Calculated properties

When 3R-MoTe2 in R3m is calculated with optB88-vdW, the computed electronic band gap is 0.78 eV. When MoTe2 (P63/mmc) is measured, the band gap is 1.04 eV (unstrained, layered flake in photodetector).

We ran GW (G0W0@PBEsol) on hexagonal InTe in P-6m2 and found that its computed electronic band gap is 0.68 eV. Experimentally, InTe (tetragonal TlSe-type, I4/mcm) has a band gap of 0.4 eV (77 K, scanning tunnelling spectroscopy).